{"compound": "TaNb₅N₆", "space_group": "#25", "system": "Hf at the Nb position (site 3 of 3), with 10% hafnium", "method": "DFT (PBE)", "remark": "doubtful", "total spin magnetic moment of the cell [μ_B]": 0.166, "largest local magnetic moment (spin contribution) [μ_B]": 0.030}
{"compound": "TaAl₁₂(001) surface", "space_group": "#204", "system": "film 11.5 angstroms in thickness", "method": "r2SCAN meta-GGA", "remark": "doubtful: it includes the strain energy of another functional's geometry", "γ_surf [J m-2]": 1.12}
{"compound": "rock-salt zinc oxide(110) surface", "system": "film 6.1 angstroms in thickness", "method": "MACE-MPA-0+D3(BJ) (machine-learned potential)", "γ_surf [J m-2]": 1.79}
{"compound": "In₇Bi", "space_group": "#187", "system": "neutral In vacancy defect (site 1 of 3), 24-atom host supercell", "method": "r2SCAN meta-GGA", "near-Fermi-level density of states (DOS, window half-width ≈ 0.4 eV) [states/eV per atom]": 0.503}
{"compound": "BiSbTe₂Se", "system": "2D sheet", "method": "DFT (PBE)", "ionization potential [eV]": 5.36}
{"compound": "Pt₂NiPdSi₄", "space_group": "#6", "method": "PET-OMat-S (machine-learned potential)", "bulk modulus [GPa]": 162}
{"compound": "ordered BiAl₀.₅Ga₀.₅O₃", "space_group": "#146", "method": "r2SCAN+rVV10", "electron effective mass m* [m₀]": 0.45}
{"compound": "t-selenium", "system": "substitutional As dopant, sublattice concentration 1/27", "method": "DFT (PBEsol)", "unit cell dimension a [Å]": 4.016, "c-axis lattice parameter [Å]": 5.124, "mean distance between the dopant and its 2 nearest neighbours [Å]": 2.508, "relative change in mean atomic volume [%]": -1.090}
{"compound": "Nowotny–Juza LiMgAs(110) surface", "system": "film 8.8 angstroms in thickness", "method": "r2SCAN meta-GGA", "γ_surf [J m-2]": 0.75}
{"compound": "LiSbS₂(001) surface", "space_group": "#15", "system": "film 5.5 angstroms in thickness", "method": "DFT (PBEsol)", "electron affinity χ [eV]": 4.06}
{"compound": "sodium bismuth sulfide (NaBiS₂)", "space_group": "#43", "system": "(010) facet, film 5.8 angstroms in thickness", "method": "DFT (PBEsol)", "ionization potential [eV]": 4.97}
{"compound": "Ga₂AlAsSb₂", "space_group": "#44", "method": "DFT (PBEsol)", "unit cell dimension a [Å]": 4.234, "cell parameter along the b axis [Å]": 4.241, "c-axis lattice parameter [Å]": 17.85, "mass density [g/cm^3]": 5.024, "mean nearest-neighbor separation [Å]": 2.568, "shortest interatomic distance [Å]": 2.505}
{"compound": "ScTaRu₂(110) surface", "space_group": "#225", "system": "film 8.9 angstroms in thickness", "method": "r2SCAN+SOC", "vacuum work function [eV]": 4.36}
{"compound": "ordered Mg₀.₅Cd₀.₅Se(110) surface", "space_group": "#31", "system": "film 7.6 angstroms in thickness", "method": "DFT (PBEsol)", "calculated direct band gap [eV]": 1.181}
{"compound": "Lu2YN3", "space_group": "Immm", "system": "(010) surface, 7.2 Å film", "method": "r2SCAN meta-GGA", "γ_surf [J m-2]": 1.27}
{"compound": "orthorhombic nickel germanide(100) surface", "space_group": "#62", "system": "film 5.3 angstroms in thickness", "method": "DFT-LDA", "mean nearest-neighbor separation [Å]": 2.301, "extent of the slab's atomic coordinates along the surface normal [Å]": 4.630, "shortest interatomic distance [Å]": 2.264}
{"compound": "GeSb₂Se₂Te₂", "space_group": "#160", "method": "DFT (PBEsol)", "calculated E_gap [eV]": 0.22}
{"compound": "Ta2O5", "space_group": "Pmmn", "system": "(010) surface, 19.5 Å film", "measured": "Ta2O5 (phase not stated): electron affinity = 3.3 eV", "method": "HSE06@PBE", "electron affinity χ [eV]": 3.90}
{"compound": "zirconium triselenide (ZrSe₃)", "system": "2D sheet", "method": "DFT (PBEsol)", "electron affinity χ [eV]": 4.88}
{"compound": "ordered In₀.₇₅Ga₀.₂₅P₀.₅As₀.₅(010) surface", "space_group": "#8", "system": "film 4.2 angstroms in thickness", "method": "MS2", "ionization potential [eV]": 5.42}
{"compound": "ordered NiGe₀.₅Si₀.₅(010) surface", "space_group": "#11", "system": "film 6.9 angstroms in thickness", "method": "PBE+rVV10L", "near-Fermi-level density of states (DOS, window half-width ≈ 0.2 eV) [states/eV per atom]": 0.463}
{"compound": "titanium disulfide (TiS₂)", "space_group": "#194", "measured": "TiS2 (C2/m): volume = 39.12 Å³/atom (diffraction)", "method": "rev-vdW-DF2", "mean atomic volume [Å³/atom]": 19.0}
{"compound": "Pb₃ZrTi₂O₉", "space_group": "#25", "system": "Ag at the Pb position (site 2 of 2), sublattice concentration 1/6", "method": "DFT (PBEsol)", "calculated widest band gap in the vicinity of the Fermi level [eV]": 1.408, "calculated E_gap (HOMO-LUMO) [eV]": 0.387}
{"compound": "titanium dioxide (TiO₂)", "space_group": "#74", "system": "N at the O position (site 1 of 2), biaxial ε_∥ = +3% on (100), 12.5% N", "measured": "undoped TiO2 (anatase, I41/amd): band gap = 3.2 eV (bulk value)", "method": "HSE03", "remark": "doubtful", "calculated widest band gap in the vicinity of the Fermi level [eV]": 1.498}